First-principles data

| Formula | Space group | Case | Theory | Remark | Result | experiment |
|---|---|---|---|---|---|---|
| Nb2SiC | P4/mmm | +2% biaxial strain in the (001) plane | PBEsol | - | volume 14 Å³/atom | - |
| Mg4 Se1 Te3 | P3m1 | - | PBE | - | static permittivity 8 | - |
| Al1 Co1 Ni1 | F-43m | - | r2SCAN | - | density 5.888 g/cm³; mean distance to the nearest neighbour 2.366 Å; lattice constant a 5.464 Å; mean distance from the Ni site to its 8 nearest neighbours 2.366 Å | - |
| Al1 Fe4 Zr1 | Pmma | spins ferromagnetic | PBEsol | - | density of states within about 0.4 eV of the Fermi level 0.868 states/eV per atom; spin polarisation near the Fermi level -4.16 %; largest spin moment on one atom 1.735 μB | - |
| Pt | Fm-3m | -0.8% biaxial strain in the (001) plane | PET-OMAD-S (machine-learned potential) | - | energy relative to the unstrained cell 0.793 meV/atom; mean in-plane stress, positive in tension -1.154 GPa | - |
| monoclinic GaAlO3 | - | +1.2% biaxial strain in the (010) plane | MACE-MPA-0+D3(BJ) (machine-learned potential) | - | volume 10 Å³/atom | - |
| In3AlP4 | I212121 | - | GFN1-xTB (tight binding) | - | energy relative to the P-4m2 order -19.47 meV/atom | - |
| ZrTi2O6 | C2 | +1.5% biaxial strain in the (100) plane | PW91 | - | calculated smallest direct gap 3.827 eV | - |
| stannite-type Cu2HgSiTe4 | - | - | PBE | - | volume 29 Å³/atom | - |
| Mo1 N2 Ta1 | P-6m2 | - | PBE | - | energy of formation -0.7 eV/atom | - |
| Ga1 In2 O6 Sc1 | R3 | -2.4% uniaxial strain along [11-20] | HSE06 | - | calculated band gap 4.3 eV | - |
| marcasite-type ruthenium diantimonide | - | - | PBE | - | volume 22 Å³/atom | volume = 21.05 Å³/atom (diffraction) |
| Cr2 Se1 Te1 | Amm2 | -2.25% biaxial strain in the (100) plane, other dimensions held | PBEsol | - | density of states within about 0.4 eV of the Fermi level 0.719 states/eV per atom; largest spin moment on one atom 2.990 μB; energy relative to the unstrained cell 8.821 meV/atom; mean in-plane stress, positive in tension -3.404 GPa | - |
| Ca1 Mn1 Pb2 | I-4m2 | +1% biaxial strain in the (001) plane | PBE | - | lattice constant a 4.598 Å; lattice constant c 20.56 Å; density 7.784 g/cm³; mean distance to the nearest neighbour 3.072 Å; shortest distance from Pb to its first shell of neighbours 2.850 Å; longest distance from Pb to its first shell of neighbours 3.549 Å | - |
| C1 N4 Ti5 | I4/m | - | MACE-MPA-0 (machine-learned potential) | - | volume 10 Å³/atom | - |
| Ge1 O4 Si1 | C2 | -3.6% biaxial strain in the (001) plane | PBE | - | longest distance from Ge to its first shell of neighbours 1.759 Å; strain normal to the (001) plane 0.928 % | - |
| Li2O | Fm-3m | +1.2% biaxial strain in the (001) plane | r2SCAN+D3(BJ) | - | calculated band gap 5.6 eV | unstrained Li2O (Fm-3m): band gap = 8.0 eV |
| Al1 N2 Sc1 | P-6m2 | on the lattice of InAlN2 | LDA | - | lowest optical phonon at the zone centre (negative if imaginary) -291.5 cm⁻¹; mean electronic relative permittivity 6.338 | - |
| As1 In2 P1 | Cm | +0.8% biaxial strain in the (001) plane | PBEsol | - | lattice constant a 22.16 Å; lattice constant b 4.268 Å; lattice constant c 7.299 Å; density 5.143 g/cm³; mean distance to the nearest neighbour 2.577 Å; shortest distance from As to its first shell of neighbours 2.614 Å | - |
| Al8Se5S3 | Pm | - | PET-OMat-S+D3(BJ) (machine-learned potential) | - | energy of formation -0.7 eV/atom | - |
| magnesium silicon nitride | P3m1 | +1.5% biaxial strain in the (0001) plane | RPBE | - | energy relative to the unstrained cell 5.147 meV/atom; mean in-plane stress, positive in tension 4.857 GPa | - |
| Nb1 O5 Ta1 | P2/m | - | r2SCAN | - | mean electron mass 1.47 m_e | - |
| Hg1 Mg3 S2 Se2 | P3m1 | -1% biaxial strain in the (11-20) plane | GW (G0W0@PBE) | - | calculated band gap 1.9 eV | - |
| As1 Ba1 Li2 Mg1 O8 P1 | P3 | - | HSE06 | - | calculated band gap 6.3 eV | - |
| hcp elemental ruthenium | P63/mmc | - | r2SCAN | - | density 12.39 g/cm³; mean distance to the nearest neighbour 2.646 Å; lattice constant a 2.706 Å; lattice constant c 4.271 Å; mean distance from the Ru site to its 12 nearest neighbours 2.676 Å | density = 12370 kg/m³ (293 K), a = 2.706 Å (close-packed hexagonal, 298 K) |
| WHfSe4 | P-6m2 | - | PBE+D3(BJ) | - | density of states within about 0.2 eV of the Fermi level 0.167 states/eV per atom | - |
| Mo2 Nb1 Re1 S8 | P-6m2 | - | LDA | - | volume 17 Å³/atom | - |
| KTaO3 | Pm-3m | +3% uniaxial strain along [110] | LDA | - | energy relative to the unstrained cell 9.602 meV/atom; uniaxial stress, positive in tension 8.631 GPa | - |
| w-boron monoarsenide | - | +1.2% biaxial strain in the (0001) plane | r2SCAN | - | energy relative to the unstrained cell 4.668 meV/atom; mean in-plane stress, positive in tension 4.545 GPa | - |
| Al2 Ni3 Ti3 | Pm | - | PBEsol | - | lattice constant a 5.060 Å; lattice constant b 4.170 Å; lattice constant c 5.301 Å; density 5.840 g/cm³; mean distance to the nearest neighbour 2.499 Å; β of the conventional cell 108.2 ° | - |
| As4 S3 Se3 | - | isolated sheet, +1% biaxial strain in its plane | PBE+D3 | doubtful | ionization energy 5.3 eV | - |
| Ca3 Gd2 Mg3 | R-3m | - | PET-OMat-S (machine-learned potential) | without LO-TO splitting | top optical phonon 226 cm-1 | - |